First-principles data

| Formula | Symmetry | System | Theory | Remark | Result | lab value |
|---|---|---|---|---|---|---|
| ordered Sn₀.₅Ge₀.₅O₂ | Pmn2₁ | ε_[100] = +4.5%, uniaxial | PBEsol | - | longest distance from Ge to its first shell of neighbours 2.015 Å; mean transverse strain -1.500 % | - |
| Li₂CuAs | Fm3̄m | - | PW91 | without LO-TO splitting | highest zone-center phonon frequency 371 cm⁻¹ | - |
| ordered PbS₀.₅Te₀.₅ | C2/m | ε_[001] = +3%, uniaxial | r2SCAN | - | hole mass (harmonic mean over directions) 0.140 m_e | - |
| MgCdS2 | P4/mmm | - | r2SCAN | - | formation energy -1.17 eV per atom | - |
| ScPdZn | Cmcm | - | PBE | doubtful: it includes the strain energy of another functional's geometry | formation energy -0.70 eV per atom | - |
| Ni₃Zn₃Sn₂ | Pmm2 | under uniaxial strain of +2% in the [001] direction, other dimensions fixed | MACE-MPA-0 (machine-learned potential) | - | energy relative to the unstrained cell 2.099 meV/atom; uniaxial stress, positive in tension 2.129 GPa | - |
| ZnCr₂O₄ | I4₁/amd | - | PET-OMat-S+D3(BJ) (machine-learned potential) | doubtful | lowest optical phonon at the zone centre (negative if imaginary) 179.9 cm⁻¹ | - |
| B2 TiZn | Pm3̄m | - | PET-OMat-S (machine-learned potential) | - | volume 15.6 Å³ per atom | - |
| RuNiSi₂ | P2₁ | - | r2SCAN | - | shear modulus (Hill average) 106.6 GPa; Young's modulus (Hill average) 277.1 GPa; Poisson's ratio (Hill average) 0.299; longitudinal speed of sound in a polycrystal 7.061 km/s; transverse speed of sound in a polycrystal 3.778 km/s; elastic Debye temperature 548.8 K | - |
| Zn₄ReGa | F4̄3m | - | MACE-MPA-0 (machine-learned potential) | without LO-TO splitting | highest zone-center phonon frequency 325 cm⁻¹ | - |
| Ti₂Si₂N₄SO | Cm | (001) biaxial strain, ε∥ = -1.5%, ε⊥ = 0 | MACE-MPA-0+D3(BJ) (machine-learned potential) | - | energy relative to the unstrained cell 5.482 meV/atom; mean in-plane stress, positive in tension -4.615 GPa | - |
| ordered Hf₀.₅Zr₀.₅O₂ | - | nanosheet, uniaxially strained in-plane by +1%, normal to a shortest lattice vector | PBEsol | - | energy relative to the unstrained cell 1.354 meV/atom; uniaxial stress, positive in tension 1.583 N/m | - |
| MoReS₄ | R3m | - | PBE+D3(BJ) | - | formation energy -0.68 eV per atom | - |
| WMo3N2 | C2/m | +2% biaxial strain in the (010) plane | SevenNet-l3i5 (machine-learned potential) | - | volume 12.5 Å³ per atom | - |
| SrCo₂P₂ | I4/mmm | - | r2SCAN | - | calculated band gap 0.00 eV | - |
| Hf₃Zr₃N₄O₆ | Cm | under uniaxial strain of +3% in the [010] direction, other dimensions fixed | PBE | doubtful | mean electron effective mass 1.02 electron masses | - |
| ordered Si₀.₆₂₅Ge₀.₃₇₅ | P4̄3m | pressurized to 2 GPa | GW (G0W0@PBE) | - | calculated smallest direct gap 0.883 eV | - |
| C54 TiSi₂ | Fddd | - | PBEsol | - | lattice constant a 4.758 Å; lattice constant b 8.177 Å; lattice constant c 8.507 Å; density 4.176 g/cm³; mean distance to the nearest neighbour 2.524 Å; shortest distance from Ti to its first shell of neighbours 2.537 Å | a = 4.8, b = 8.268, c = 8.552 Å (diffraction, on the paper's own axes), density 4.04 g/cm³ (C54) |
| LiPS3 | C2/m | - | PBE | - | density 2.013 g/cm³; mean distance to the nearest neighbour 2.148 Å; lattice constant a 11.32 Å; lattice constant b 7.182 Å; lattice constant c 6.748 Å; β of the conventional cell 126.2 ° | a = 11.116, b = 7.007, c = 6.525 Å (powder diffraction, on the paper's own axes) |
| CdHgPBr | Pmm2 | under uniaxial strain of +1.5% in the [010] direction, other dimensions fixed | PBEsol | - | mean distance to the nearest neighbour 2.546 Å; shortest distance from Br to its first shell of neighbours 2.798 Å; longest distance from Br to its first shell of neighbours 3.099 Å | - |
| TiO₂-II | - | -2% (100) biaxial strain | GFN1-xTB (tight binding) | - | volume 8.9 Å³ per atom | unstrained TiO2 (P42/mnm): volume 10.39 Å³/atom (300 K, diffraction) |
| CoAuSn₈ | C222 | ε_[100] = -3%, uniaxial | PBE | - | volume 24.7 Å³ per atom | - |
| SnWO₅ | Pm | - | rSCAN | - | calculated smallest direct gap 1.250 eV | - |
| La₂CdMoO₆ | R3̄ | - | PBEsol | - | lattice constant a 5.918 Å; lattice constant c 13.52 Å; density 7.071 g/cm³; mean distance to the nearest neighbour 2.104 Å; shortest distance from La to its first shell of neighbours 2.345 Å; longest distance from La to its first shell of neighbours 2.345 Å | - |